Relaxed structures from a DFT study of Mo on Zr's site in PbZrO3 (Pbam)

They can include metastable forms and reference structures, such as a clean host or a free molecule. Learned potentials proposed many of the starting structures, and made any amorphous part.

A periodic cell (MoO48Pb16Zr15, charge -4, atomic moments summing to 1.9 μB), relaxed in r2SCAN with forces of up to 0.19 eV/Å left:
80
Lattice="-5.9157 0 8.2202 5.9157 0 8.2202 0 11.8259 0" pbc="T T T"
O -0.081 2.966 1.581
O -0.088 8.888 1.787
O 0.021 5.912 1.998
Zr -1.397 7.341 2.028
Zr -1.476 1.435 2.082
Mo 1.441 4.403 2.075
O -0.128 11.648 2.258
Pb 1.646 2.18 3.934
O -1.416 1.822 4.098
Pb -1.61 4.433 4.067
O -1.536 7.55 4.119
O 1.29 9.978 4.105
O 0.771 4.445 4.171
Pb -1.101 10.38 4.18
Pb 1.712 7.332 4.271
O 3.04 5.813 5.757
O -2.801 5.746 5.923
O -0.019 11.727 5.872
O -2.9 11.75 5.969
Zr -1.445 1.428 6.141
O 3.11 11.669 6.079
Zr 4.378 1.457 6.182
Zr 1.508 4.402 6.159
O 0.222 6.118 6.247
Zr -1.42 7.343 6.217
O 2.661 8.6 6.207
O -3.165 8.671 6.231
Zr -4.356 10.337 6.199
Zr 1.565 10.358 6.156
O -0.217 9.009 6.348
O -2.857 2.93 6.467
O 0.086 2.907 6.579
O 3.071 2.924 6.84
O -1.209 1 8.198
O 4.73 1.021 8.195
Pb -4.655 1.716 8.225
Pb -1.737 4.297 8.159
O -4.157 4.64 8.23
O 1.739 4.842 8.237
O -1.756 7.197 8.248
O 4.079 7.188 8.195
Pb 1.611 7.271 8.203
Pb -1.186 10.246 8.192
O 1.245 10.521 8.218
O -4.682 10.604 8.215
Pb 1.393 1.631 8.255
Pb 4.758 10.366 8.347
Pb 4.262 4.338 8.379
Pb -4.213 7.24 8.497
O -2.732 2.97 9.85
O 0.156 2.852 9.919
O 3.004 2.945 9.948
O -3.119 8.749 10.102
O -0.213 9.034 10.085
Zr -1.445 1.393 10.196
Zr 1.412 4.465 10.302
O 0.16 6.085 10.266
Zr -1.427 7.369 10.327
O 2.782 8.683 10.273
Zr 1.551 10.328 10.269
Zr -4.346 10.37 10.304
O -2.881 11.767 10.4
O 2.949 11.801 10.396
O 3.045 5.794 10.549
O -2.998 5.923 10.521
O 0.087 0.004 10.639
Pb -1.879 4.303 12.201
O -1.261 1.774 12.31
O 1.519 4.088 12.336
Pb 1.884 7.519 12.32
O -1.563 7.727 12.347
O 1.289 9.954 12.339
Pb 1.2 1.434 12.362
Pb -1.131 10.287 12.411
O 0.087 0.044 14.008
Zr 1.44 4.469 14.362
O 0.145 6.038 14.407
Zr -1.404 7.364 14.401
O -0.265 9.078 14.546
O 0.107 2.873 14.657

A periodic cell (MoO48Pb16Zr15, charge -4, atomic moments summing to 1.7 μB), relaxed in r2SCAN with forces of up to 0.11 eV/Å left:
80
Lattice="-5.9157 0 8.2202 5.9157 0 8.2202 0 11.8259 0" pbc="T T T"
O -0.278 9.118 1.895
O 0.17 2.83 2.11
Zr -1.41 7.402 2.06
O -0.029 5.952 2.214
O 0.005 0.024 2.404
Pb 1.283 1.749 3.881
Pb -1.701 4.526 3.932
Pb -1.129 10.405 4.033
O -1.519 1.779 4.14
O 1.685 4.181 4.085
Pb 1.788 7.3 4.088
O -1.585 7.758 4.098
O 1.3 10.008 4.113
O -2.905 5.889 5.663
O 2.985 5.92 5.826
O 0.034 5.955 5.929
O -0.085 11.744 5.878
O -2.983 0.035 6.122
Zr 4.388 1.477 6.145
Zr 1.515 10.388 6.136
O 2.958 11.817 6.116
Zr -1.526 1.488 6.155
Zr 1.391 4.461 6.164
Zr -1.444 7.399 6.19
O -3.063 8.778 6.236
Zr -4.338 10.349 6.204
O 0.228 2.774 6.261
O 3.147 3.114 6.352
O 2.786 8.765 6.44
O -0.116 8.946 6.461
O -2.866 3.03 6.56
O -1.103 1.134 8.22
O 4.724 1.359 8.221
Pb 1.216 1.536 8.196
Pb -4.683 1.799 8.232
O -5.094 4.123 8.17
Pb 4.257 4.392 8.231
O 1.658 4.716 8.214
O 4.157 7.079 8.213
Pb 1.746 7.487 8.201
Pb -1.179 10.324 8.179
Pb 4.756 10.354 8.184
O -4.727 10.62 8.233
O 1.175 10.724 8.223
O -1.638 7.132 8.253
Pb -1.989 4.539 8.378
Pb -4.334 6.849 8.485
O 2.749 8.743 10.008
O -0.159 9.018 10.029
O -2.943 2.874 10.13
O 3.159 3.136 10.058
O 0.225 2.757 10.206
Mo -4.368 4.482 10.153
O -3.184 8.65 10.162
Zr -1.533 1.43 10.265
Zr 4.4 1.496 10.298
Zr 1.394 4.462 10.264
Zr -1.4 7.426 10.311
Zr -4.358 10.312 10.251
Zr 1.532 10.391 10.292
O -2.906 11.717 10.349
O 2.987 11.821 10.336
O 0.052 5.969 10.525
O 2.953 5.925 10.622
O -0.014 11.776 10.613
O -2.838 5.896 10.809
O -1.445 1.646 12.312
O 1.702 4.06 12.313
O 1.331 10.043 12.338
Pb 1.183 1.604 12.363
Pb -1.819 4.458 12.411
Pb 1.826 7.412 12.373
O -1.587 7.79 12.37
Pb -1.125 10.429 12.39
O -0.045 11.773 14.098
O 0.034 5.932 14.206
O 0.207 2.736 14.256
Zr 1.477 4.446 14.383
Zr -1.393 7.411 14.387
O -0.205 9.053 14.577

A periodic cell (MoO48Pb16Zr15, charge -2, atomic moments summing to 2 μB), relaxed in r2SCAN with forces of up to 0.17 eV/Å left:
80
Lattice="-5.9157 0 8.2202 5.9157 0 8.2202 0 11.8259 0" pbc="T T T"
O -0.085 8.862 1.842
Zr -1.428 7.33 2.078
O -0.171 5.743 2.162
O -0.189 11.689 2.285
O 0.03 2.767 2.559
Pb -1.419 4.156 3.975
O 1.655 4.253 4.01
O -1.941 1.677 4.145
Pb 1.779 7.263 4.111
O -1.672 7.739 4.08
O 1.293 10.005 4.105
Pb 1.403 1.687 4.255
Pb -1.159 10.344 4.256
O 0.045 0.097 5.726
O -2.883 5.888 5.792
O 2.962 5.898 5.849
O -0.013 2.943 5.905
O 0.095 6.023 5.933
O 3.06 11.744 6.05
O 2.93 2.92 6.129
Zr -1.407 7.356 6.136
Zr -1.543 1.466 6.186
Zr 4.428 1.497 6.173
Zr 1.461 4.452 6.172
Zr -4.376 10.398 6.218
Zr 1.542 10.377 6.158
O -2.784 11.63 6.194
O -3.245 8.637 6.269
O 2.735 8.738 6.349
O -0.286 9.113 6.309
O -2.951 2.946 6.576
O -4.06 4.964 8.141
O -1.093 1.226 8.217
O 1.4 4.447 8.179
O -1.721 7.109 8.177
O 4.275 7.284 8.192
O -4.703 10.445 8.228
O 1.132 10.709 8.183
Pb 1.363 1.508 8.346
O 4.604 1.572 8.265
Pb -4.615 1.941 8.282
Pb -1.743 4.515 8.275
Pb -4.174 7.416 8.307
Pb 4.709 10.075 8.308
Pb -1.24 10.328 8.264
Pb 4.682 4.184 8.403
Pb 1.805 7.468 8.361
O 2.907 8.929 9.928
O 0.01 8.791 9.953
O -2.739 3.121 10.055
O 3.249 3.25 10.096
O -3.016 8.831 10.054
O 2.64 0.248 10.218
O 0.349 2.62 10.204
Mo -4.506 4.366 10.171
Zr 1.476 4.474 10.246
O -3.078 0.102 10.344
Zr -1.508 1.414 10.28
Zr 4.375 1.386 10.345
O 2.739 6.118 10.334
Zr -1.425 7.37 10.277
Zr -4.383 10.368 10.291
Zr 1.471 10.355 10.292
O -0.193 5.71 10.365
O -3.083 5.951 10.427
O -0.214 11.616 10.541
Pb 1.316 1.63 12.246
Pb -1.856 4.373 12.184
O -1.379 1.781 12.312
O 1.61 4.058 12.303
O -1.662 7.652 12.299
O 1.382 10.054 12.321
Pb 1.773 7.499 12.524
Pb -1.218 10.388 12.555
O -0.001 -0.001 14.091
O 0.111 6.021 14.202
Zr 1.511 4.51 14.313
Zr -1.434 7.337 14.37
O -0.254 9.044 14.449
O 0.101 2.949 14.558

A periodic cell (MoO96Pb32Zr31, charge +2), relaxed in r2SCAN:
160
Lattice="0 11.8259 -8.2202 0 -11.8259 -8.2202 -11.8314 0 -8.2202" pbc="T T T"
O -8.844 -0.016 -22.417
O -11.771 0.071 -22.22
O -10.5 -1.847 -20.546
Pb -10.653 1.424 -20.501
O -11.803 0.011 -18.891
O -5.914 -0.002 -18.875
O -8.872 0.008 -18.674
O -11.827 -5.938 -18.6
O -11.801 5.921 -18.647
Zr -10.391 -7.394 -18.487
Zr -10.281 -1.472 -18.49
Zr -7.438 1.464 -18.5
Zr -10.391 4.455 -18.478
O -8.663 3.123 -18.355
O -11.611 2.815 -18.301
O -9.055 -3.096 -18.225
O -6.102 -2.823 -18.242
O -5.713 2.814 -18.237
Pb -10.569 -10.312 -16.463
O -10.065 4.736 -16.453
Pb -7.644 -7.444 -16.363
O -7.689 -4.801 -16.429
Pb -10.077 -4.373 -16.439
Pb -7.12 -1.523 -16.443
O -10.639 -1.135 -16.437
O -4.741 -1.144 -16.431
O -7.105 1.156 -16.439
Pb -10.614 1.53 -16.44
Pb -4.7 1.528 -16.436
Pb -7.641 4.373 -16.434
O -7.693 7.027 -16.444
Pb -10.086 7.434 -16.416
O -10.113 -7.134 -16.288
O -11.522 -8.798 -14.602
O -8.753 -8.714 -14.555
O -9.065 -3.123 -14.638
O -3.135 -3.089 -14.624
O -6.095 -2.85 -14.624
O -0.192 -2.797 -14.619
O -11.622 2.798 -14.603
O -5.704 2.809 -14.613
O -8.67 3.102 -14.608
O -2.721 3.096 -14.607
O -9.052 8.729 -14.631
Zr -7.465 -10.344 -14.364
Zr -4.491 -7.378 -14.375
Mo -10.41 -7.334 -14.354
Zr -7.333 -4.435 -14.386
Zr -10.282 -1.471 -14.379
Zr -4.382 -1.479 -14.377
Zr -1.556 1.422 -14.364
Zr -7.446 1.466 -14.371
Zr -10.402 4.437 -14.369
Zr -4.468 4.437 -14.376
Zr -7.325 7.37 -14.378
Zr -10.279 10.359 -14.375
O -11.713 -6.038 -14.289
O -5.961 -5.953 -14.215
O -8.865 -0.006 -14.222
O -2.951 0 -14.231
O -11.819 5.911 -14.235
O -5.899 5.902 -14.231
O -8.948 -6.028 -14.117
O -2.961 -5.907 -14
O -5.921 -0.012 -13.989
O -8.868 5.904 -14.011
O -2.917 5.899 -14.007
O -10.278 -7.65 -12.488
Pb -4.74 -10.372 -12.323
O -7.192 -9.956 -12.328
O -4.292 -7.759 -12.326
Pb -7.638 -7.391 -12.302
Pb -1.795 -7.394 -12.327
Pb -4.103 -4.448 -12.32
O -7.594 -4.138 -12.344
O -1.615 -4.077 -12.321
O -10.496 -1.859 -12.322
O -4.583 -1.836 -12.322
Pb -7.056 -1.451 -12.306
Pb -1.14 -1.513 -12.313
Pb -10.67 1.469 -12.33
Pb -4.764 1.469 -12.313
O -7.243 1.849 -12.312
O -1.305 1.852 -12.337
O -10.208 4.086 -12.302
O -4.267 4.074 -12.319
Pb -7.694 4.45 -12.327
Pb -1.799 4.401 -12.287
Pb -10.019 7.369 -12.323
Pb -4.111 7.356 -12.294
O -7.554 7.718 -12.32
O -4.576 9.986 -12.325
Pb -7.064 10.35 -12.334
Pb -10.03 -4.382 -12.245
O -8.873 -5.939 -10.672
O -2.958 -5.908 -10.65
O -11.826 -0.016 -10.642
O -5.923 -0.007 -10.635
O -8.878 5.9 -10.595
O -2.951 5.916 -10.634
O -5.936 -5.953 -10.447
O -8.885 0.017 -10.397
O -2.938 -0.012 -10.426
O -5.905 5.91 -10.429
Zr -1.521 -10.363 -10.266
Zr -4.477 -7.391 -10.27
Zr -7.33 -4.462 -10.272
Zr -1.408 -4.459 -10.268
Zr -10.29 -1.465 -10.266
Zr -4.366 -1.471 -10.27
Zr -7.448 1.478 -10.257
Zr -1.528 1.462 -10.28
Zr -4.489 4.442 -10.263
Zr -7.327 7.372 -10.262
Zr -1.408 7.369 -10.268
Zr -4.373 10.356 -10.27
O -9.095 -3.144 -10.074
O -2.747 -8.729 -10.039
O -3.138 -3.103 -10.016
O -6.107 -2.838 -10.048
O -0.19 -2.809 -10.035
O -11.602 2.787 -10.037
O -5.723 2.819 -10.011
O -8.689 3.096 -9.962
O -2.747 3.099 -10.043
O -3.139 8.725 -10.04
O -0.185 9.006 -10.01
O -1.125 -10.617 -8.187
Pb -1.725 -7.458 -8.223
O -4.121 -7.06 -8.215
O -1.76 -4.793 -8.209
Pb -4.169 -4.4 -8.233
Pb -7.109 -1.525 -8.208
Pb -1.201 -1.528 -8.213
O -4.733 -1.16 -8.214
O -10.634 -1.12 -8.213
O -7.111 1.145 -8.197
O -1.155 1.153 -8.224
Pb -4.712 1.529 -8.194
Pb -1.739 4.377 -8.206
O -4.126 4.772 -8.212
O -1.764 7.05 -8.212
Pb -4.156 7.442 -8.218
Pb -1.204 10.283 -8.225
O -3.105 -3.105 -6.399
O -0.153 -2.868 -6.426
O -6.093 -2.829 -6.398
O -5.753 2.845 -6.43
O -2.768 3.085 -6.397
Zr -1.462 -4.415 -6.165
Zr -4.375 -1.468 -6.152
Zr -1.53 1.459 -6.157
Zr -1.413 7.377 -6.157
O -2.949 -0.011 -6.016
O -5.909 0.008 -5.791
O -0.002 -0.032 -5.782
O -1.583 -4.105 -4.113
Pb -1.154 -1.462 -4.089
O -1.317 1.822 -4.101
O -2.945 -0.002 -2.17

A periodic cell (MoO96Pb32Zr31, atomic moments summing to 1.8 μB), relaxed in r2SCAN:
160
Lattice="0 11.8259 -8.2202 0 -11.8259 -8.2202 -11.8314 0 -8.2202" pbc="T T T"
O -8.853 -0.033 -22.435
O -11.803 0.032 -22.218
O -10.276 4.16 -20.611
O -10.511 -1.854 -20.548
Pb -10.668 1.457 -20.532
O -11.82 0.006 -18.895
O -5.919 -0.005 -18.876
O -8.877 -0.003 -18.658
Zr -10.412 -7.385 -18.483
Zr -10.295 -1.48 -18.489
Zr -7.449 1.457 -18.498
Zr -10.414 4.445 -18.509
O -11.631 2.807 -18.274
O -8.678 3.106 -18.309
O -11.633 -9.017 -18.24
O -9.072 -3.106 -18.244
O -6.114 -2.823 -18.24
O -5.721 2.81 -18.245
Pb -10.601 -10.281 -16.414
Pb -7.678 -7.451 -16.405
O -10.104 -7.078 -16.379
O -7.705 -4.799 -16.434
Pb -10.105 -4.42 -16.41
Pb -7.134 -1.535 -16.432
O -10.657 -1.13 -16.438
O -4.746 -1.141 -16.434
O -7.104 1.142 -16.44
O -1.161 1.168 -16.423
Pb -10.623 1.523 -16.438
Pb -4.703 1.532 -16.439
Pb -7.665 4.382 -16.445
O -10.061 4.75 -16.448
O -7.702 7.024 -16.442
Pb -10.096 7.432 -16.446
O -11.625 -8.911 -14.631
O -8.739 -8.777 -14.592
O -9.069 -3.106 -14.639
O -3.153 -3.094 -14.629
O -6.111 -2.836 -14.627
O -0.206 -2.807 -14.624
O -11.639 2.808 -14.623
O -5.722 2.807 -14.628
O -8.683 3.095 -14.619
O -2.759 3.1 -14.614
O -9.071 8.716 -14.632
Zr -7.453 -10.371 -14.379
Mo -10.362 -7.417 -14.387
Zr -4.496 -7.382 -14.379
Zr -7.345 -4.451 -14.381
Zr -10.296 -1.475 -14.378
Zr -4.377 -1.465 -14.381
Zr -7.455 1.463 -14.379
Zr -1.535 1.466 -14.376
Zr -10.414 4.441 -14.378
Zr -4.494 4.439 -14.38
Zr -7.342 7.367 -14.382
Zr -10.292 10.35 -14.382
O -11.825 -5.936 -14.24
O -5.932 -5.929 -14.23
O -8.873 -0.008 -14.226
O -2.951 0.01 -14.233
O -5.92 5.903 -14.234
O -8.93 -5.948 -14.066
O -2.967 -5.911 -13.998
O -5.921 -0.008 -13.999
O -8.879 5.902 -14.003
O -2.957 5.907 -14.009
Pb -10.079 -4.516 -12.374
Pb -1.752 4.453 -12.366
Pb -4.753 -10.369 -12.328
O -7.221 -9.981 -12.329
O -4.291 -7.76 -12.327
Pb -7.722 -7.409 -12.331
Pb -1.808 -7.388 -12.32
Pb -4.122 -4.453 -12.323
O -7.578 -4.114 -12.341
O -1.635 -4.073 -12.327
O -10.514 -1.86 -12.329
O -4.588 -1.839 -12.331
Pb -7.071 -1.474 -12.324
Pb -1.15 -1.481 -12.323
Pb -10.681 1.458 -12.319
Pb -4.764 1.473 -12.323
O -7.245 1.842 -12.326
O -1.31 1.858 -12.333
O -10.215 4.079 -12.315
O -4.291 4.07 -12.33
Pb -7.72 4.442 -12.317
Pb -10.034 7.37 -12.319
Pb -4.096 7.376 -12.345
O -7.56 7.727 -12.324
O -4.586 9.986 -12.326
Pb -7.069 10.345 -12.338
O -8.889 -5.924 -10.671
O -2.968 -5.909 -10.662
O -5.92 -0.006 -10.654
O -2.957 5.91 -10.655
O -8.883 5.9 -10.62
O -5.936 -5.934 -10.432
O -0.009 -5.922 -10.418
O -8.877 -0.006 -10.431
O -2.954 -0.007 -10.436
O -5.922 5.903 -10.417
O -0.002 5.914 -10.412
Zr -1.533 -10.36 -10.27
Zr -4.49 -7.382 -10.266
Zr -7.353 -4.456 -10.286
Zr -1.427 -4.452 -10.275
Zr -10.296 -1.479 -10.278
Zr -4.38 -1.473 -10.276
Zr -7.455 1.463 -10.273
Zr -1.538 1.463 -10.279
Zr -4.487 4.445 -10.285
Zr -7.34 7.372 -10.267
Zr -1.428 7.373 -10.271
Zr -4.381 10.355 -10.272
O -6.118 -2.828 -10.052
O -2.757 -8.728 -10.035
O -9.066 -3.101 -10.009
O -3.154 -3.102 -10.026
O -0.204 -2.813 -10.03
O -5.723 2.811 -10.029
O -8.688 3.092 -10.015
O -2.768 3.083 -10.022
O -3.152 8.727 -10.026
O -0.199 9.006 -10.018
Pb -1.709 -7.442 -8.193
O -4.133 -7.06 -8.215
O -1.778 -4.787 -8.22
Pb -4.158 -4.391 -8.197
Pb -7.13 -1.542 -8.223
Pb -1.217 -1.549 -8.2
O -4.741 -1.154 -8.22
O -10.651 -1.136 -8.216
O -7.104 1.134 -8.217
O -1.171 1.14 -8.223
Pb -4.708 1.53 -8.22
Pb -1.75 4.379 -8.22
O -4.135 4.771 -8.217
O -1.788 7.044 -8.213
Pb -4.175 7.436 -8.218
Pb -1.208 10.3 -8.228
O -3.143 -3.103 -6.401
O -6.112 -2.827 -6.401
O -0.182 -2.831 -6.418
O -5.743 2.824 -6.418
O -2.769 3.089 -6.404
Zr -1.382 -4.493 -6.16
Zr -4.374 -1.479 -6.162
Zr -1.535 1.46 -6.159
Zr -1.427 7.376 -6.159
O -2.957 -0.006 -6.018
O -0.001 5.912 -6.013
O -5.914 -0.005 -5.78
O -0.003 -0.009 -5.781
O -1.616 -4.091 -4.108
Pb -1.154 -1.488 -4.109
O -1.326 1.833 -4.105
O -0.006 -0.011 -2.434
O -2.96 0 -2.181

A periodic cell (MoO96Pb32Zr31, charge -2, atomic moments summing to 2 μB), relaxed in r2SCAN:
160
Lattice="0 11.8259 -8.2202 0 -11.8259 -8.2202 -11.8314 0 -8.2202" pbc="T T T"
O -8.872 -0.019 -22.479
Pb -10.676 1.585 -20.657
O -10.523 -1.83 -20.545
O -10.868 4.121 -20.461
O -11.814 0.05 -18.868
O -5.912 0.052 -18.905
O -11.808 -5.868 -18.638
O -8.821 -0.038 -18.626
Zr -10.409 -7.352 -18.465
Zr -10.295 -1.451 -18.481
Zr -7.478 1.496 -18.527
Zr -10.46 4.46 -18.483
O -8.771 3.093 -18.356
O -9.1 -3.103 -18.322
O -6.144 -2.755 -18.28
O -5.748 2.848 -18.263
O -11.66 -8.966 -18.232
O -11.744 2.888 -18.065
Pb -7.681 -7.454 -16.471
O -7.664 -4.673 -16.452
O -7.122 1.184 -16.46
Pb -4.721 1.569 -16.474
O -7.752 7.03 -16.454
Pb -10.562 -10.181 -16.372
O -10.052 -7.064 -16.414
Pb -7.153 -1.523 -16.433
O -10.671 -1.115 -16.434
O -4.742 -1.105 -16.444
O -1.221 1.178 -16.428
Pb -10.636 1.551 -16.419
Pb -7.677 4.425 -16.448
O -10.036 4.807 -16.41
Pb -10.136 7.444 -16.441
Pb -10.055 -4.501 -16.284
O -8.736 -8.857 -14.817
O -5.699 2.815 -14.659
O -11.598 -9.052 -14.567
O -3.165 -3.073 -14.604
O -8.992 -2.97 -14.641
O -6.103 -2.769 -14.625
O -11.639 2.831 -14.626
O -8.663 3.141 -14.61
O -2.719 3.152 -14.575
O -9.071 8.74 -14.621
Zr -4.506 -7.354 -14.386
Zr -7.327 -4.405 -14.378
Zr -10.292 -1.441 -14.378
Zr -4.379 -1.439 -14.387
Zr -7.448 1.495 -14.395
Zr -1.522 1.483 -14.39
Zr -10.413 4.476 -14.354
Zr -4.474 4.467 -14.363
Zr -7.364 7.385 -14.391
Zr -10.306 10.36 -14.378
Mo -10.287 -7.405 -14.29
O -5.883 -5.847 -14.306
O -5.964 5.889 -14.31
O -8.98 -5.712 -14.183
O -2.974 0.047 -14.201
O -8.898 0.066 -14.222
O -3.015 5.987 -14.069
O -2.957 -5.898 -14.002
O -5.925 0.026 -14.005
O -0.012 0.01 -13.994
O -8.882 5.925 -13.983
Pb -7.856 -7.441 -12.504
Pb -1.444 4.442 -12.467
Pb -4.775 -10.342 -12.354
O -7.28 -9.974 -12.37
Pb -10.08 -4.464 -12.354
Pb -4.753 1.512 -12.364
O -4.246 -7.727 -12.331
Pb -1.814 -7.363 -12.324
Pb -4.106 -4.406 -12.31
O -7.556 -4.062 -12.334
O -1.635 -4.054 -12.324
O -10.508 -1.829 -12.324
O -4.596 -1.826 -12.332
Pb -7.074 -1.454 -12.327
Pb -1.143 -1.434 -12.279
Pb -10.682 1.492 -12.329
O -7.22 1.877 -12.339
O -1.298 1.902 -12.303
O -10.211 4.092 -12.309
O -4.464 4.114 -12.333
Pb -7.694 4.475 -12.333
Pb -10.026 7.427 -12.258
Pb -4.087 7.366 -12.331
O -7.536 7.75 -12.338
O -4.601 9.993 -12.331
Pb -7.072 10.356 -12.301
O -8.914 -5.933 -10.725
O -2.933 -5.91 -10.652
O -5.89 0.03 -10.683
O -8.852 5.908 -10.624
O -2.988 5.956 -10.597
O -8.843 -0.016 -10.455
O -2.938 -0.015 -10.412
O -5.916 5.943 -10.399
Zr -1.532 -10.336 -10.264
Zr -4.511 -7.352 -10.287
O -5.836 -5.799 -10.298
Zr -7.365 -4.455 -10.298
Zr -1.419 -4.427 -10.27
Zr -4.386 -1.458 -10.275
Zr -10.295 -1.447 -10.269
Zr -7.435 1.472 -10.291
Zr -1.527 1.482 -10.254
Zr -4.469 4.474 -10.31
O -0.005 5.995 -10.281
Zr -7.341 7.399 -10.268
Zr -1.459 7.407 -10.254
Zr -4.388 10.388 -10.279
O -6.162 -2.789 -10.056
O -0.241 -2.754 -10.063
O -2.775 -8.717 -10.036
O -9.101 -3.105 -10.03
O -3.185 -3.113 -10.046
O -5.747 2.846 -9.987
O -8.691 3.081 -10.028
O -2.827 3.061 -9.969
O -3.17 8.77 -10.034
O -0.23 9.06 -10.038
Pb -4.675 1.575 -8.257
Pb -1.715 -7.429 -8.22
O -4.112 -7.073 -8.232
O -1.751 -4.76 -8.221
Pb -4.166 -4.421 -8.187
Pb -7.137 -1.539 -8.224
Pb -1.221 -1.527 -8.191
O -10.657 -1.145 -8.217
O -4.743 -1.146 -8.226
O -7.073 1.088 -8.25
O -1.194 1.09 -8.189
Pb -1.754 4.401 -8.23
O -4.149 4.806 -8.205
O -1.814 7.108 -8.196
Pb -4.197 7.42 -8.212
Pb -1.208 10.317 -8.218
O -3.105 -3.051 -6.402
O -6.092 -2.841 -6.43
O -0.149 -2.83 -6.394
O -5.742 2.84 -6.427
O -2.778 3.102 -6.421
O -0.2 9.021 -6.419
Zr -1.388 -4.466 -6.154
Zr -4.375 -1.472 -6.164
Zr -7.441 1.432 -6.211
Zr -1.435 7.401 -6.153
Zr -1.549 1.476 -6.149
O -2.977 0.021 -5.984
O -0.007 5.937 -6.024
O -0.026 -5.955 -5.95
O -5.918 -0.006 -5.784
O -0.013 0.016 -5.758
O -1.637 -4.093 -4.097
Pb -1.15 -1.462 -4.084
O -1.328 1.866 -4.102
O 0.001 0.023 -2.445
O -2.955 0.017 -2.225

A periodic cell (MoO96Pb32Zr31, charge -4, atomic moments summing to 1.9 μB), relaxed in r2SCAN:
160
Lattice="0 11.8259 -8.2202 0 -11.8259 -8.2202 -11.8314 0 -8.2202" pbc="T T T"
Zr -10.274 -1.408 -22.595
Pb -10.168 2.238 -20.732
O -10.546 -1.776 -20.538
O -11.013 4.61 -20.482
O -5.883 0.043 -18.848
O -11.801 -5.886 -18.609
Zr -10.401 -7.365 -18.487
Zr -10.292 -1.428 -18.485
O -8.771 -0.092 -18.522
Zr -7.496 1.501 -18.471
Zr -10.333 4.418 -18.45
O -11.675 6.097 -18.365
O -9.118 -3.131 -18.313
O -6.148 -2.771 -18.251
O -5.806 2.873 -18.255
O -11.687 -8.961 -18.2
O -11.729 2.925 -18.101
O -8.746 2.998 -17.779
Pb -7.663 -7.448 -16.464
O -1.24 1.095 -16.472
Pb -10.649 -10.154 -16.389
O -10.023 -7.103 -16.439
O -7.72 -4.743 -16.437
Pb -10.101 -4.44 -16.405
Pb -7.169 -1.502 -16.424
O -10.646 -1.182 -16.421
O -4.719 -1.158 -16.434
O -7.069 1.079 -16.424
Pb -10.596 1.556 -16.402
Pb -4.69 1.558 -16.416
O -10.03 4.897 -16.367
O -7.715 7.148 -16.425
Pb -10.155 7.413 -16.448
Pb -7.627 4.383 -16.296
O -8.635 -8.802 -14.786
O -9.046 -3.079 -14.654
O -5.779 2.853 -14.68
O -2.885 3.027 -14.713
O -3.172 -3.099 -14.564
O -6.136 -2.788 -14.613
O -11.646 2.85 -14.647
O -8.707 3.07 -14.603
O -9.09 8.732 -14.487
Mo -10.392 -7.379 -14.374
Zr -4.51 -7.356 -14.372
O -11.822 -5.874 -14.393
O -5.804 -5.774 -14.406
Zr -10.3 -1.503 -14.358
Zr -4.389 -1.454 -14.378
Zr -7.445 1.449 -14.369
Zr -1.508 1.493 -14.353
Zr -4.48 4.456 -14.366
Zr -7.348 7.405 -14.377
Zr -7.364 -4.442 -14.341
Zr -10.416 4.472 -14.349
O -8.791 11.791 -14.304
O -0.119 -0.098 -14.2
O -8.88 -0.005 -14.238
O -3.004 0.039 -14.244
O -11.828 5.933 -14.199
O -5.888 5.969 -14.221
O -2.929 5.877 -14.069
O -8.906 -5.914 -13.989
O -2.936 -5.929 -13.987
O -11.817 0.03 -13.986
O -5.907 0.015 -13.996
O -8.83 5.89 -13.968
Pb -7.794 -7.501 -12.411
Pb -1.582 4.504 -12.382
Pb -4.061 7.433 -12.361
Pb -4.766 -10.36 -12.292
O -7.227 -10.077 -12.348
O -4.259 -7.739 -12.326
Pb -1.821 -7.368 -12.335
Pb -10.271 -4.746 -12.303
Pb -4.128 -4.403 -12.295
O -7.437 -4.066 -12.325
O -1.628 -4.056 -12.316
O -10.529 -1.825 -12.326
O -4.605 -1.836 -12.326
Pb -7.07 -1.52 -12.308
Pb -1.106 -1.399 -12.327
Pb -10.681 1.431 -12.333
Pb -4.708 1.473 -12.322
O -7.225 1.838 -12.329
O -1.434 1.871 -12.334
O -10.205 4.079 -12.308
O -4.426 4.084 -12.327
Pb -7.697 4.47 -12.311
Pb -10.003 7.493 -12.319
O -7.517 7.753 -12.305
O -4.632 9.967 -12.315
Pb -7.058 10.383 -12.297
O -8.827 -5.963 -10.675
O -2.934 -5.933 -10.657
O -11.808 0.034 -10.679
O -5.88 0.019 -10.677
O -2.845 5.826 -10.592
O -8.828 5.879 -10.633
O -0.096 -0.093 -10.479
O -8.837 -0.043 -10.443
O -2.978 0.031 -10.418
O -5.863 5.966 -10.392
Zr -1.553 -10.358 -10.272
Zr -4.504 -7.361 -10.258
O -5.803 -5.776 -10.313
Zr -7.357 -4.45 -10.297
Zr -1.419 -4.443 -10.275
Zr -10.293 -1.493 -10.274
Zr -4.37 -1.454 -10.273
Zr -7.438 1.447 -10.29
Zr -1.469 1.482 -10.306
Zr -4.453 4.465 -10.303
Zr -7.333 7.391 -10.251
Zr -4.378 10.35 -10.256
Zr -1.416 7.394 -10.213
O -9.096 -3.128 -10.059
O -3.191 -3.122 -10.104
O -6.156 -2.762 -10.06
O -3.184 8.693 -10.107
O -0.242 9.079 -10.066
O -2.83 -8.775 -10.006
O -0.177 -2.847 -10.028
O -5.724 2.833 -10.002
O -8.693 3.049 -10.03
O -2.834 3.018 -9.937
Pb -1.173 -1.473 -8.295
O -7.033 1.061 -8.259
Pb -4.6 1.579 -8.302
O -4.208 -7.012 -8.223
O -1.823 -4.683 -8.236
Pb -4.206 -4.453 -8.239
Pb -7.139 -1.554 -8.223
O -10.619 -1.2 -8.223
O -4.707 -1.185 -8.215
O -1.237 1.13 -8.191
Pb -1.737 4.373 -8.245
O -4.134 4.804 -8.206
O -1.822 7.105 -8.176
Pb -1.657 -7.488 -8.137
Pb -4.221 7.394 -8.147
Pb -1.176 10.385 -8.095
O -0.078 -8.814 -6.681
O -5.693 2.812 -6.452
O -6.116 -2.797 -6.391
O -0.199 -2.793 -6.39
O -2.774 3.098 -6.413
O -0.158 8.971 -6.374
O -3.182 -3.144 -6.261
Zr -1.404 -4.447 -6.196
Zr -4.365 -1.471 -6.162
Zr -7.365 1.437 -6.241
Zr -1.543 1.468 -6.161
Zr -1.423 7.399 -6.136
O -2.945 -0.013 -5.968
O -5.867 -0.013 -5.774
O -1.534 -4.202 -4.092
Pb -1.135 -1.502 -4.059
O -1.313 1.863 -4.105
O -2.937 -0.036 -2.257
